Computed values

Calculations on LiMnPO4 (space group Pnma) with GGA-PBEsol yield a heat of formation of -2.12 eV per atom.
With DFT-LDA, we obtain for xenotime yttrium phosphate (space group I4_1/amd) a highest phonon frequency as q → 0 including the nonanalytic term of 1186 cm^-1.
With HSE, we obtain for Ba1 Ga2 O8 Si2 (space group C2/c) a calculated band gap of 5.98 eV.
With HSEsol, we obtain for Bi1 P2 S7 Tl2 (space group C2/c) an a of 23.010 Å, a unit-cell edge length b of 6.653 Å, a unit-cell parameter c of 18.649 Å and a β angle of 120.66 deg.
Experimentally, Tl2Te3 (Cc) has a volume of 32.91 Å³/atom (diffraction). With r²SCAN+D4, we obtain for dithallium tritelluride (Tl2Te3) (space group Cc) a mean atomic volume of 36.2 Å³ per atom.
Measurements on LuNi2B2C (I4/mmm) find a C11 of 293.9 GPa (77 K, ultrasonic phase method) and a C12 of 163.4 GPa (77 K, ultrasonic phase method). With DFT-LDA, we obtain for lutetium nickel borocarbide (LuNi2B2C) (space group I4/mmm) a rigidity modulus μ of the isotropic aggregate of 82.7 GPa, an effective isotropic Young modulus Y of 221 GPa, a Poisson's ratio (polycrystalline average) of 0.335, a C11 of 317 GPa, a C12 of 192 GPa and a C13 of 161 GPa.
Calculations on O21 Pb4 Se6 V2 (space group Fdd2) (geometry optimized with r2SCAN) with PBE0 yield a calculated band gap of 4.33 eV.
In experiments on Ni3Si (Pm-3m), the formation enthalpy is -149 kJ/mol (298 K). Calculations on Ni3Si (space group Pm-3m) with r²SCAN yield a heat of formation of -0.43 eV per atom.
Calculations on Al3 H3 Mn2 O14 Si3 (space group P2_1/m) with r²SCAN+rVV10 yield a rigidity modulus μ of the isotropic aggregate of 85.5 GPa, an effective isotropic Young modulus Y of 215 GPa, a Poisson's ratio (polycrystalline average) of 0.260, a C11 of 240 GPa, a C12 of 98.1 GPa and a C13 of 89.5 GPa.
In the lab, Yb2Ti2O7 (Fd-3m) shows a bulk modulus of 219 GPa (high-pressure X-ray diffraction). With BLYP, we obtain for pyrochlore ytterbium titanate a bulk modulus of 164 GPa.
Experimentally, K2SO4 (Pnma) has a shear modulus of 17.4 GPa, a Young's modulus of 44.1 GPa and a Poisson's ratio of 0.27. Calculations on beta-potassium sulfate with r²SCAN+D4 yield a rigidity modulus μ of the isotropic aggregate of 19.9 GPa, an effective isotropic Young modulus Y of 50.5 GPa, a Poisson's ratio (polycrystalline average) of 0.269, a C11 of 67.7 GPa, a C12 of 24.6 GPa and a C13 of 23.1 GPa.
Calculations on orthorhombic indium vanadate (geometry optimized with r2SCAN) with HISS yield a calculated band gap of 5.48 eV.
With BEEF-vdW, we obtain for wolframite InTaO4 (space group P2/c) a calculated smallest direct band-gap energy Eg,dir of 3.76 eV.
In the lab, Pt5Se4 (P21/c) shows a volume of 18.35 Å³/atom (diffraction). With AM05, we obtain for luberoite (Pt5Se4) a mean atomic volume of 18.3 Å³ per atom.
With r²SCAN, we obtain for Ba2 Cl1 Cs1 S4 Sn1 (space group P2_1/c) an energy required to separate the solid into free neutral atoms of 4.16 eV per atom.
Calculations on RuIn3 (space group P42/mnm) with HSEsol yield a heat of formation of -0.30 eV per atom.
With r²SCAN, we obtain for Ce1 In5 Rh1 (space group P4/mmm) a heat of formation of -0.57 eV per atom.
Measurements on CaC2 (P-1) find a volume of 16.32 Å³/atom (diffraction). With vdW-DF2, we obtain for calcium carbide (CaC2) (space group I4/mmm) a mean atomic volume of 16.6 Å³ per atom.
Experimentally, TiH2 (Fm-3m) has a volume of 7.42 Å³/atom (diffraction). With MS2, we obtain for delta-titanium hydride (space group Fm-3m) a mean atomic volume of 7.1 Å³ per atom.
In the lab, K2O (Fm-3m) shows a = 6.44 Å (fluorite, X-ray diffraction). With BLYP, we obtain for antifluorite potassium oxide (space group Fm-3m) an a of 6.554 Å.
Measurements on Zn (P63/mmc) find a highest zone-centre phonon of 4.57 THz, or 152 cm⁻¹ (hcp, 80 K, Γ3+ mode). With optB86b-vdW, we obtain for hcp zinc (space group P6_3/mmc) (remark: without LO-TO splitting) a highest Γ-point phonon frequency of 132 cm^-1.
Experimentally, VN (Fm-3m) has a shear modulus of 159 GPa (isotropic average) and a Young's modulus of 357 GPa (NaCl type). Experimentally, VN (Fm-3m) has a Poisson's ratio of 0.256 (film, VRH average of measured elastic constants). Experimentally, VN (cubic, Fm-3m) has a C11 of 530 GPa (epitaxial single-crystal film on MgO(001), 1.2 um thick, SAW velocity directional variation) and a C12 of 121 GPa (epitaxial single-crystal film on MgO(001), 1.2 um thick, SAW velocity directional variation). With optB86b-vdW, we obtain for rock-salt vanadium nitride (space group Fm-3m) a rigidity modulus μ of the isotropic aggregate of 164 GPa, an effective isotropic Young modulus Y of 421 GPa, a Poisson's ratio (polycrystalline average) of 0.288, a C11 of 652 GPa, a C12 of 171 GPa and a C13 of 171 GPa.
Measurements on CdF2 (Fm-3m) find a band gap of 7.8 eV (an indirect gap, at an unstated temperature). Calculations on fluorite cadmium fluoride (space group Fm-3m) (geometry optimized with r2SCAN) with r²SCAN with independent particles and G0W0's gap, where absorption reaches 1 per μm (remark: by direct transitions alone, 0.87 eV above the indirect gap) yield a calculated optical bandgap of 7.32 eV.
Experimentally, PbWO4 (I41/a) has a formation enthalpy of -268.1 kcal/mol (stolzite). Calculations on tetragonal lead tungstate with r²SCAN yield a heat of formation of -2.08 eV per atom.